DFT results

We ran HSE06 on CrNW in P4/nmm (remark: without LO-TO splitting) and found that its top optical phonon is 587 cm⁻¹.
When sulphur in P3₂21 (+2.4% shear strain between [1-100] and [11-20]) is calculated with LDA (remark: without LO-TO splitting), the top optical phonon is 500 cm⁻¹. When unstrained S (orthorhombic (rhombic), Fddd) is measured, the highest zone-centre phonon is 473 cm⁻¹ (polycrystal, 300 K, Raman-active Ag internal mode, Raman scattering).
We ran PET-OMAD-S (machine-learned potential) on Ni2PtAg3Bi6 in R-3 (+0.5% biaxial strain in the (0001) plane) (remark: without LO-TO splitting) and found that its top optical phonon is 174 cm⁻¹.
When Ge₂S₅Y₂ in P-3m1 is calculated with rVV10 (remark: without LO-TO splitting), the top optical phonon is 296 cm⁻¹.
When Al₂Mg₂Se₅ in P-3m1 is calculated with HSE06+D3 (remark: without LO-TO splitting), the top optical phonon is 486 cm⁻¹.
When OsRuSb4 in P2/m is calculated with r2SCAN (remark: without LO-TO splitting), the top optical phonon is 236 cm⁻¹.
When AlB2-type scandium diboride is calculated with PET-OMat-S (machine-learned potential) (remark: without LO-TO splitting), the top optical phonon is 764 cm⁻¹.
When As₃HgMgPSn₂ in P1 (+0.75% biaxial strain in the (001) plane) is calculated with r2SCAN (remark: without LO-TO splitting), the top optical phonon is 338 cm⁻¹.
When Mn2FePb in P4/mmm is calculated with PBEsol (remark: without LO-TO splitting), the top optical phonon is 258 cm⁻¹.
We ran LDA on zinc-blende magnesium selenide (remark: without LO-TO splitting) and found that its top optical phonon is 279 cm⁻¹.
We ran r2SCAN on As₂GeMgO₈ in C2/m (remark: without LO-TO splitting) and found that its top optical phonon is 965 cm⁻¹.
When Cl₆FrKTi in F-43m is calculated with PBEsol (remark: without LO-TO splitting), the top optical phonon is 326 cm⁻¹.
When BaF₆Pb₂ in Immm (at 2.5 GPa) is calculated with PBEsol (remark: without LO-TO splitting), the top optical phonon is 325 cm⁻¹.
We ran PBEsol on L12 Ni₃Pt in Pm-3m (remark: without LO-TO splitting) and found that its top optical phonon is 264 cm⁻¹.
We ran rVV10 on N₄S₅ in P2₁ (remark: without LO-TO splitting) and found that its top optical phonon is 1416 cm⁻¹.
We ran HSEsol+SOC on BaLa₂O₃ in P-3m1 (remark: without LO-TO splitting) and found that its top optical phonon is 345 cm⁻¹.
When InGa3BAs5 in R3m is calculated with r2SCAN (remark: without LO-TO splitting), the top optical phonon is 633 cm⁻¹.
We ran PBEsol on AuHf in P4/nmm (remark: without LO-TO splitting) and found that its top optical phonon is 162 cm⁻¹.
When Ga₃Ni₂Pt in P4/mmm is calculated with r2SCAN (remark: without LO-TO splitting), the top optical phonon is 213 cm⁻¹.
When CuPt₄ in I4/m (+1.6% biaxial strain in the (001) plane, other dimensions held) is calculated with r2SCAN (remark: without LO-TO splitting), the top optical phonon is 167 cm⁻¹.
We ran N12 on Cl₄Cs₂Yb in I4/mmm (at 1.5 GPa) (remark: without LO-TO splitting) and found that its top optical phonon is 280 cm⁻¹.
We ran HSE06 on cobalt monosilicide in Pnma (-2.4% biaxial strain in the (001) plane) (remark: without LO-TO splitting) and found that its top optical phonon is 493 cm⁻¹. When unstrained CoSi (P213) is measured, the highest zone-centre phonon is 420 cm⁻¹ (single crystal, infrared reflectivity).
We ran PBEsol on HgSeTe₄Zn₄ in Cm (+1.5% biaxial strain in the (001) plane, other dimensions held) (remark: without LO-TO splitting) and found that its top optical phonon is 198 cm⁻¹.
We ran r2SCAN on H₆IrLa in R-3m (-2.4% biaxial strain in the (11-20) plane) (remark: without LO-TO splitting) and found that its top optical phonon is 2172 cm⁻¹.